First-principles data

| Crystal | Symmetry | Case | Method | Remark | Result | experiment |
|---|---|---|---|---|---|---|
| Sn<sub>2</sub>PtTe<sub>6</sub> | P-3m1 | - | DFT-LDA | - | density of states within about 0.2 eV of the Fermi energy 0.429 states/eV per atom | - |
| CoIn | Pm-3m | - | DFT-LDA | - | density of states within about 0.2 eV of the Fermi energy 0.698 states/eV per atom; mean magnitude of the group velocity on the Fermi surface 3.268 10⁵ m/s; electron spin polarization in an energy window around E<sub>F</sub> 29.52 %; Hill shear modulus 56.80 GPa; modulus of elasticity (Hill average) 152.8 GPa; elastic tensor component C<sub>11</sub> 197.8 GPa | - |
| cubic barium zirconate | - | (110) biaxial strain, ε = -2% | rigid-ion Morse (force field) | - | elastic strain energy 13.39 meV per atom; direction-averaged in-plane stress σ<sub>ip</sub> (positive for tension) -7.520 GPa | - |
| Zn2GaAl | Pmma | - | optB88-vdW | doubtful: it includes the strain energy of another functional's geometry | formation energy from the elements 0.07 eV atom⁻¹ | - |
| Ba<sub>2</sub>CdAuZn<sub>4</sub> | Pm | - | rMS-RPBEl | - | density of states within about 0.2 eV of the Fermi energy 0.632 states/eV per atom | - |
| chromium(III) chloride (CrCl<sub>3</sub>) | Pm-3m | - | r2SCAN meta-GGA | not the ground state | largest atomic spin magnetic moment 2.845 μ_B | CrCl3 (hexagonal): ordered moment = 2.7 μB (for Cr, neutron diffraction) |
| CaF2 | Fm-3m | -1% uniaxial strain along [111] | HSE06 hybrid DFT | - | calculated bandgap 9.37 eV | unstrained CaF2 (Fm-3m): band gap = 11.8 eV |
| Ag<sub>2</sub>Cu<sub>4</sub>Pd<sub>3</sub>Sn<sub>3</sub> | P3m1 | - | r2SCAN meta-GGA | doubtful: it includes the strain energy of another functional's geometry | formation energy from the elements -0.12 eV atom⁻¹ | - |
| PbZn4S3Te2 | I4/mmm | - | r2SCAN meta-GGA | - | crystal density 6.283 g/cm³; avg. NN distance r<sub>NN</sub> 2.584 angstrom; unit-cell parameter a 3.960 angstrom; lattice parameter c 27.65 angstrom; ⟨d⟩ from the Zn site to its 6 NNs 2.792 angstrom | - |
| Ni2PtCu4Al3 | P3m1 | at 16 GPa | PET-OMat-S (machine-learned potential) | - | volume 12.8 Å³ per atom | - |
| HfZr<sub>2</sub>VSe<sub>8</sub> | P2/m | - | PET-OMat-S (machine-learned potential) | doubtful: it includes the strain energy of another functional's geometry | formation energy from the elements -1.13 eV atom⁻¹ | - |
| ZrPd2NiGe2 | P-4m2 | - | DFT (PBEsol) | - | density of states within about 0.2 eV of the Fermi energy 0.750 states/eV per atom | - |